Computed values

At the MACE-MPA-0+D3(BJ) (machine-learned potential) level, InSbSeTe2 [C2/m] ([010] axis strained by +3%, remaining dimensions unchanged) shows a strain energy of 4.947 meV per atom and a σ (uniaxial, tension positive) of 1.743 GPa. According to DFT-PBEsol, corundum V2O3 [R-3c] (-3% biaxial strain in the (10-10) plane) has a cell volume per atom of 9.1 Å3/atom. As measured, unstrained V2O3 (R-3c) has a volume of 9.88 Å³/atom (diffraction). According to SCAN+rVV10, Sn3C3Pb2 [R3m] (remark: doubtful: it includes the strain energy of another functional's geometry) has a heat of formation of 0.80 eV/atom. At the hybrid DFT (HSE06) level, CaY2Ag2Au [I4mm] shows an electronic density of states near the Fermi level (within about 0.4 eV) of 0.547 states/eV per atom. At the DFT-PBEsol level, SnSi4GeC4 [Cm] shows a cell volume per atom of 13.0 Å3/atom. According to DFT (r2SCAN), Hf2IrRh [Fm-3m] has a ρ of 15.64 g cm⁻³, a mean NN distance of 2.822 angstrom, an a of 6.518 angstrom and a mean bond length between the Hf site and its 8 nearest neighbours of 2.822 angstrom. At the DFT (r2SCAN) level, L12 Ni3Co [Pm-3m] shows a lowest ω_opt(Γ) (< 0 if imaginary) of 215.0 cm⁻¹. According to PET-MAD-S 1.6 (machine-learned potential), ordered CdSiP0.5Sb0.5As [C2] (+1% [010] uniaxial strain) has a strain energy of 0.415 meV per atom and a σ (uniaxial, tension positive) of 0.570 GPa. According to Stillinger-Weber (force field), Hg3S2Te [P3m1] has a single-crystal elastic constant C44 of 17.67 GPa, a ν (Hill average) of 0.357, a longitudinal wave velocity of the polycrystalline aggregate of 3.154 km/s, a speed of sound (shear waves, polycrystal) of 1.485 km/s and a θD^el of 164.7 K. According to DFT-PBEsol, LaMnSi [P4/nmm] has a lowest ω_opt(Γ) (< 0 if imaginary) of 86.01 cm⁻¹. At the r2SCAN+D4 level, CsAuZnSe2 [Cmme] (remark: doubtful: it includes the strain energy of another functional's geometry) shows a heat of formation of -0.86 eV/atom. According to vdW-DF-C09, VMnSe2 [P-4m2] has a magnetic moment per atom of 0.00 μB/atom. According to rev-vdW-DF2, Sb2S2Te [R-3m] (remark: without LO-TO splitting) has a highest Γ-point phonon frequency of 247 cm⁻¹. According to DFT-PBEsol, NaAgPtF6 [P312] has a bulk modulus B of 26 GPa. At the DFT (r2SCAN) level, ordered Hg0.5Zn0.5Te [P-4m2] ((001) in-plane biaxial strain of -1.5%) shows a cell volume per atom of 31.5 Å3/atom. According to hybrid DFT (HSE06), V4GaC2P [P-6m2] has a cell volume per atom of 11.2 Å3/atom. At the DFT (r2SCAN) level, Ba2LaZrO6 [C2/m] shows a lowest ω_opt(Γ) (< 0 if imaginary) of 61.61 cm⁻¹. At the SCAN+rVV10 level, Be4Te3O [P-43m] shows an E_mix (ref. BeTe and BeO, both F-43m) of 431.2 meV per atom. According to SCAN, Ga2NAs [P3m1] (-0.5% biaxial strain in the (0001) plane) has an electronic density of states near the Fermi level (within about 0.2 eV) of 0.121 states/eV per atom, a strain energy of 0.381 meV per atom and an average in-plane stress (tensile positive) of -1.100 GPa. According to DFT-PBEsol, In3Ga4SbAs6 [Cm] has a cell volume per atom of 25.7 Å3/atom. At the hybrid DFT (HSE06) level, CaNi4O8 [R-3m] (-1.5% [0001] uniaxial strain) shows a largest local magnetic moment (spin contribution) of 1.733 μB, a strain energy of 1.116 meV per atom and a σ (uniaxial, tension positive) of -2.013 GPa. At the r2SCAN0 level, ordered Cs0.5Rb0.5CdP [P-3m1] shows a calculated electronic band gap of 1.87 eV. According to DFT-PBEsol, Y3Rh2Ag [P4/mmm] ((001)-plane biaxial strain: +1.5%, cell clamped out of plane) has an average in-plane stress (tensile positive) of 3.136 GPa. According to PET-MAD-S 1.6 (machine-learned potential), MoIr3 [P6_3/mmc] ((11-20) in-plane biaxial strain of +1.2%) (remark: without LO-TO splitting) has a highest Γ-point phonon frequency of 190 cm⁻¹.